Simulation summary

According to GGA-PBEsol, B2 RuAl (Pm-3m) has a lattice constant a of 2.976 Å, a density of 8.068 g/cm³, a mean distance to the nearest neighbour of 2.577 Å, a shortest distance from Al to its first shell of neighbours of 2.577 Å and a longest distance from Al to its first shell of neighbours of 2.577 Å. In experiments on it, a = 2.992 Å (diffraction) and the density is 7.95 g/cm³ (B2).
According to GGA-PBEsol, ZnGeN2 (R3m) has a lattice constant a of 3.181 Å, a lattice constant c of 15.75 Å, a density of 5.995 g/cm³ and a mean distance to the nearest neighbour of 1.872 Å.
At the GGA-PBEsol level, CaF2 (Fm-3m) (+1% biaxial strain in the (111) plane) shows a lattice constant a of 5.446 Å, a density of 3.212 g/cm³, a mean distance to the nearest neighbour of 2.336 Å, a shortest distance from Ca to its first shell of neighbours of 2.336 Å, a longest distance from Ca to its first shell of neighbours of 2.365 Å and a strain normal to the (111) plane of -0.965 %. In the lab, unstrained CaF2 (cubic, Fm-3m) shows a density of 3.18 g/cm³ (293 K). In the lab, unstrained CaF2 (fcc, Fm-3m) shows a = 5.464 Å (298 K).
At the GGA-PBEsol level, half-Heusler TiPtGe (F-43m) shows a lattice constant a of 5.918 Å, a density of 10.11 g/cm³, a mean distance to the nearest neighbour of 2.563 Å, a shortest distance from Ge to its first shell of neighbours of 2.563 Å and a longest distance from Ge to its first shell of neighbours of 2.563 Å. Experimentally, it has a = 5.935 Å (powder, diffraction).
According to GGA-PBEsol, L10 AuCu (P4/mmm) has a lattice constant a of 2.824 Å, a lattice constant c of 3.565 Å, a density of 15.22 g/cm³, a mean distance to the nearest neighbour of 2.677 Å, a shortest distance from Au to its first shell of neighbours of 2.677 Å and a longest distance from Au to its first shell of neighbours of 2.824 Å. In experiments on AuCu (P4/mmm), a = 2.8, c = 3.67 Å (X-ray diffraction). In experiments on AuCu (tetra-auricupride, P4/mmm), the density is 15.03 g/cm³.
At the GGA-PBEsol level, K (Im-3m) (3 GPa) shows a lattice constant a of 4.582 Å, a density of 1.349 g/cm³, a mean distance to the nearest neighbour of 3.968 Å, a shortest distance from K to its first shell of neighbours of 3.968 Å, a longest distance from K to its first shell of neighbours of 3.968 Å and a change in volume of -32.24 %. Measurements on K (bcc, Im-3m) at ambient pressure find a = 5.32 Å and a density of 0.85 g/cm³ (335 K, solid just below melting point, approximate).
At the GGA-PBEsol level, LuIn3 (Pm-3m) shows a lattice constant a of 4.524 Å, a density of 9.314 g/cm³ and a mean distance to the nearest neighbour of 3.199 Å. Experimentally, it has a = 4.553 Å (diffraction).
At the GGA-PBEsol level, NaNbS2 (P63/mmc) (under uniaxial strain of -1% in the [0001] direction) shows a lattice constant a of 3.381 Å, a lattice constant c of 14.04 Å, a density of 4.302 g/cm³, a mean distance to the nearest neighbour of 2.557 Å, a shortest distance from S to its first shell of neighbours of 2.484 Å and a longest distance from S to its first shell of neighbours of 2.484 Å. In the lab, unstrained NaNbS2 (P63/mmc) shows a = 3.366, c = 14.52 Å (diffraction).
At the r²SCAN level, CsCl-type CsI (Pm-3m) shows a lattice constant a of 4.614 Å, a density of 4.393 g/cm³ and a mean distance to the nearest neighbour of 3.996 Å. Measurements on CsI (Pm-3m) find a = 4.56 Å (CsCl type (B2), 298 K) and a density of 4.52 g/cm³ (CsCl structure, 295 K).
At the GGA-PBEsol level, TiMoC (I41md) shows a lattice constant a of 4.218 Å, a lattice constant c of 8.510 Å, a density of 6.836 g/cm³ and a mean distance to the nearest neighbour of 2.033 Å.
According to GGA-PBEsol, GeSiC2 (R3m) (+3% biaxial strain in the (0001) plane) has a lattice constant a of 3.242 Å, a lattice constant c of 16.07 Å, a density of 4.250 g/cm³, a mean distance to the nearest neighbour of 1.789 Å, a shortest distance from Si to its first shell of neighbours of 1.976 Å and a longest distance from Si to its first shell of neighbours of 1.976 Å.
At the GGA-PBEsol level, Cu3Au-type Pt3Sn shows a lattice constant a of 4.006 Å, a density of 18.18 g/cm³, a mean distance to the nearest neighbour of 2.833 Å, a shortest distance from Sn to its first shell of neighbours of 2.833 Å and a longest distance from Sn to its first shell of neighbours of 2.833 Å. Experiment gives it a = 4.01 Å (L1_2, 298 K).
According to GGA-PBEsol, ScInN2 (P3m1) (biaxially strained by -2% in the (0001) plane) has a lattice constant a of 3.463 Å, a lattice constant c of 5.593 Å, a density of 5.369 g/cm³, a mean distance to the nearest neighbour of 2.097 Å, a shortest distance from Sc to its first shell of neighbours of 2.083 Å and a longest distance from Sc to its first shell of neighbours of 2.086 Å.
At the GGA-PBEsol level, B19 MoPt (biaxially strained by +1.5% in the (010) plane) shows a lattice constant a of 4.521 Å, a lattice constant b of 2.698 Å, a lattice constant c of 4.986 Å, a density of 15.89 g/cm³, a mean distance to the nearest neighbour of 2.698 Å and a shortest distance from Pt to its first shell of neighbours of 2.698 Å. Experiment gives MoPt (Pmma) a = 4.475, b = 2.729, c = 4.914 Å (on the paper's own axes). Experiment gives unstrained MoPt (phase not stated) a density of 15.7 g/cm³ (approximate).
According to GGA-PBEsol, CdHgTe2 (R3m) has a lattice constant a of 4.611 Å, a lattice constant c of 22.53 Å, a density of 6.824 g/cm³ and a mean distance to the nearest neighbour of 2.819 Å.
At the GGA-PBEsol level, zinc-blende ZnSe (F-43m) (0.5 GPa) shows a lattice constant a of 5.617 Å, a density of 5.410 g/cm³, a mean distance to the nearest neighbour of 2.432 Å, a shortest distance from Zn to its first shell of neighbours of 2.432 Å, a longest distance from Zn to its first shell of neighbours of 2.432 Å and a change in volume of -0.715 %. As measured, ZnSe (F-43m) at ambient pressure has a density of 5.33 g/cm³. As measured, ZnSe (zincblende, F-43m) at ambient pressure has a = 5.674 Å.
According to GGA-PBEsol, CrB-type NiB (biaxially strained by -3.6% in the (100) plane) has a lattice constant a of 3.015 Å, a lattice constant b of 7.043 Å, a lattice constant c of 2.861 Å, a density of 7.598 g/cm³, a mean distance to the nearest neighbour of 1.867 Å and a shortest distance from B to its first shell of neighbours of 1.735 Å. Measurements on NiB (oC8, Cmcm) find a = 2.93 Å (on the paper's own axes). Measurements on unstrained NiB (CrB type, Cmcm) find a density of 7.13 g/cm³.
According to r²SCAN, Sn2GeSi (P-4m2) (under uniaxial strain of +1% in the [001] direction) has a lattice constant a of 4.281 Å, a lattice constant c of 6.121 Å, a density of 5.005 g/cm³, a mean distance to the nearest neighbour of 2.624 Å, a shortest distance from Ge to its first shell of neighbours of 2.647 Å and a longest distance from Ge to its first shell of neighbours of 2.647 Å.
At the GGA-PBEsol level, L11 PtCu (biaxially strained by +2% in the (0001) plane) shows a lattice constant a of 2.759 Å, a lattice constant c of 12.48 Å, a density of 15.66 g/cm³, a mean distance to the nearest neighbour of 2.620 Å, a shortest distance from Cu to its first shell of neighbours of 2.620 Å and a longest distance from Cu to its first shell of neighbours of 2.759 Å. Experiment gives unstrained PtCu (L1_1 (rhombohedral, ordered), R-3m) a = 2.7, c = 12.9 Å. Experiment gives unstrained PtCu (rhombohedral mineral, R-3m) a density of 15.63 g/cm³ (calculated from X-ray cell).
According to GGA-PBEsol, ZrPd2 (I4/mmm) has a lattice constant a of 3.416 Å, a lattice constant c of 8.612 Å, a density of 10.05 g/cm³ and a mean distance to the nearest neighbour of 2.793 Å. Experimentally, ZrPd2 (I4/mmm) has a = 3.41 Å (MoSi2 type).
According to r²SCAN, TiNi2Sn (Fm-3m) has a lattice constant a of 6.070 Å, a density of 8.431 g/cm³ and a mean distance to the nearest neighbour of 2.629 Å. Measurements on it find a = 6.09 Å and a density of 8.35 g/cm³ (AlCu2Mn type, powder, X-ray density).
At the GGA-PBEsol level, W5Mo3 (R32) shows a lattice constant a of 7.100 Å, a lattice constant c of 8.692 Å, a density of 15.85 g/cm³ and a mean distance to the nearest neighbour of 2.583 Å.
At the GGA-PBEsol level, cuprite Cu2O shows a lattice constant a of 4.232 Å, a density of 6.272 g/cm³, a mean distance to the nearest neighbour of 1.832 Å and a mean distance from Cu to its 2 nearest neighbours of 1.832 Å. In the lab, it shows a = 4.27 Å (cubic, 300 K) and a density of 6.1047 g/cm³ (cuprite, 299 K, X-ray density).
At the GGA-PBEsol level, rhombohedral LaAlO3 (R-3c) (biaxially strained by -0.5% in the (0001) plane) shows a lattice constant a of 5.333 Å, a lattice constant c of 13.09 Å, a density of 6.609 g/cm³, a mean distance to the nearest neighbour of 2.013 Å, a shortest distance from Al to its first shell of neighbours of 1.896 Å and a longest distance from Al to its first shell of neighbours of 1.896 Å. In the lab, unstrained LaAlO3 (perovskite, R-3c) shows a = 3.78 Å and a density of 6.532 g/cm³ (from unit-cell volume).